Calculated properties

1. rhombohedral HfNbO4 in R-3m: SevenNet-0 (machine-learned potential) cell volume per atom 10.8 Å^3/atom
2. KNbS$_3$ in R3m, rhombohedral: MACE-MPA-0 (machine-learned potential) min. optical phonon freq. at Γ (imag. as negative) 72.04 cm-1
3. SnGeO$_2$ in Cmc2$_1$, orthorhombic: PBEsol0 computed electronic band gap 2.95 eV
4. Au2In in I4/mmm: GGA-PBEsol DOS near E$_F$ (about ±0.2 eV) 0.325 states/eV per atom, arithmetic mean of the Voigt and Reuss shear moduli 18.96 GPa, polycrystalline Young's modulus (Hill) 53.92 GPa, C$_{11}$ 115.1 GPa, C$_{12}$ 99.16 GPa, C$_{13}$ 108.4 GPa
5. AlBN$_2$ in Pmma, orthorhombic: GW (G0W0 from PBE) computed lowest direct bandgap 4.070 eV
6. HfSi$_5$N$_8$ in R$\bar{3}$m, rhombohedral, on the lattice of GeSi5N8: GGA-PBEsol (remark: without LO-TO splitting) highest phonon wavenumber at q = 0 (without LO–TO splitting) 1011 cm-1
7. Nb$_2$Mo$_3$ in C2/m, monoclinic, -1% uniaxial strain along [100]: r2SCAN+D3(BJ) DOS near E$_F$ (about ±0.2 eV) 0.521 states/eV per atom
8. layered α-LiAlO$_2$, +0.5% biaxial strain in the (0001) plane: GGA-PBEsol cell volume per atom 8.1 Å^3/atom [expt.: unstrained LiAlO2 (P41212): volume = 10.43 Å³/atom (345 K, diffraction)]
9. LiCrSiO$_4$ in Pnma, orthorhombic: PBE+U total magnetic moment per atom 0.43 μB per atom
10. AgInGe$_2$O$_6$ in R$\bar{3}$, rhombohedral: PW91 computed electronic band gap 1.12 eV
11. anatase TiO$_2$, -1.5% biaxial strain in the (001) plane: GFN1-xTB (tight binding) cell volume per atom 10.1 Å^3/atom [expt.: unstrained TiO2 (I41/amd): volume = 11.36 Å³/atom (diffraction)]
12. Cd3HgTe4 in P-43m, +2% biaxial strain in the (001) plane: DFT-LDA density ρ 6.472 g/cc, mean nearest-neighbour (NN) spacing 2.795 angstrom, shortest Te–X distance (X in the first shell) 2.793 angstrom, longest Te–X distance (X = first-shell neighbor) 2.807 angstrom, (001) out-of-plane strain -2.816 %
13. CdZnS$_2$ in P3m1, trigonal: GW (G0W0 from PBE) computed electronic band gap 2.27 eV
14. TiTaNbRu$_3$ in Amm2, orthorhombic, -1.2% biaxial strain in the (010) plane: GGA-PBEsol cell volume per atom 14.8 Å^3/atom
15. MgBi$_2$TiS$_6$ in R3, rhombohedral: HSE computed electronic band gap 1.55 eV
16. SnSe2 in Fd-3m: r²SCAN cell volume per atom 27.2 Å^3/atom [expt.: SnSe2 (P-3m1): volume = 25.73 Å³/atom (diffraction)]
17. Na$_3$TaO$_8$ in I$\bar{4}$2m, tetragonal: mBJ CBM effective mass 5.09 m_0
18. Fe2Co2N in P4/mmm, at 5 GPa: GGA-PBE length of lattice vector a 3.748 angstrom, c 3.668 angstrom, density ρ 7.851 g/cc, mean nearest-neighbour (NN) spacing 2.008 angstrom, shortest N–X distance (X in the first shell) 1.834 angstrom, longest N–X distance (X = first-shell neighbor) 1.874 angstrom
19. Ga$_3$Al$_3$As$_5$Sb in Cm, monoclinic, -1% biaxial strain in the (001) plane: GFN1-xTB (tight binding) strain energy per atom 1.803 meV/atom, mean biaxial stress (tension positive) -1.239 GPa
20. Hg$_2$SSe in P6$_3$mc, hexagonal: Stillinger-Weber (force field) K$_0$ 59 GPa
21. In$_2$GaPSb$_2$ in I$\bar{4}$m2, tetragonal: PET-OMAD-S (machine-learned potential) cell volume per atom 29.3 Å^3/atom
22. Al$_2$Ga$_2$SiO$_8$ in C2/m, monoclinic: MACE-MPA-0 (machine-learned potential) E$_{form}$ -2.63 eV/atom
23. ScAg2In in Fm-3m: CHGNet 0.3.0 (machine-learned potential) min. optical phonon freq. at Γ (imag. as negative) 72.34 cm-1
24. GaS in R$\bar{3}$m, rhombohedral: PET-MAD-S 1.6 (machine-learned potential) (remark: doubtful: it includes the strain energy of another functional's geometry) E$_{form}$ -0.80 eV/atom [expt.: GaS (P63/mmc): formation enthalpy = -46.4 kcal/mol (298 K, combustion calorimetry)]